La4AgAlSn2 [C2/m] by PBEsol -> V/N 27 A^3/atom
Ta4N5 [I4/m], -2% biaxial strain in the (110) plane by SevenNet-l3i5 (machine-learned potential) -> V/N 11 A^3/atom
MgCdSTe [R3m], -0.5% biaxial strain in the (11-20) plane by PBE -> V/N 29 A^3/atom
SnSi2O6 [C222] by PBE -> V/N 17 A^3/atom
Pb2SnTiS6 [Fm-3m] by rVV10 -> V/N 24 A^3/atom
cristobalite-like boron phosphate by rSCAN -> V/N 10 A^3/atom [expt.: volume 10.38 Å³/atom (diffraction)]
Ge5SiN8 [I-4] by r²SCAN -> V/N 11 A^3/atom
B1 magnesium telluride by PBE -> V/N 27 A^3/atom [expt.: MgTe (P63mc): volume 33.00 Å³/atom (diffraction)]
LuOH [Fddd], at 9 GPa by PET-OMAD-S (machine-learned potential) -> V/N 12 A^3/atom
GeSnC [P3m1] by LDA -> V/N 19 A^3/atom
sodium arsenide (Na3As) [P63/mmc] by PBEsol -> V/N 25 A^3/atom [expt.: volume 25.17 Å³/atom (diffraction)]
Heusler TiRu2Al [Fm-3m] by MACE-MPA-0 (machine-learned potential) -> V/N 14 A^3/atom
ZrWAlC [P3m1], P3m1 order with 33% unlike pairs by PBEsol -> V/N 15 A^3/atom
AgHgBiS3 [Cc] by r²SCAN -> V/N 24 A^3/atom
h-MgO [P63/mmc], +1.5% uniaxial strain along [0001] by rigid-ion Morse (force field) -> V/N 11 A^3/atom [expt.: unstrained MgO (Fm-3m): volume 9.35 Å³/atom (300 K, diffraction)]
Nb3WO8 [Immm], at 20 GPa by PET-OMat-S (machine-learned potential) -> V/N 11 A^3/atom
In2Ga3As5 [R3m] by AM05 -> V/N 25 A^3/atom
Mg2AsBr [R-3m] by PBE -> V/N 23 A^3/atom
Cs3CuS [P63/mmc] by SevenNet-l3i5 (machine-learned potential) (remark: doubtful: it relaxed to a cell whose proportions differ from the given one's by over 8%) -> V/N 54 A^3/atom
Mg4Zn3O7 [R-3m], -1.5% uniaxial strain along [1-100] by r²SCAN -> V/N 9 A^3/atom
Na4SrTe2F2 [P4/mmm] by PBE+D3(BJ) -> V/N 30 A^3/atom
Al3PAs2 [Imm2], at 1.5 GPa by PBEsol -> V/N 22 A^3/atom
W2SeTe3 [P-6m2], P3m1 order with 0% unlike pairs by rev-vdW-DF2 -> V/N 24 A^3/atom
GeCdZn4O6 [R3] by WC -> V/N 13 A^3/atom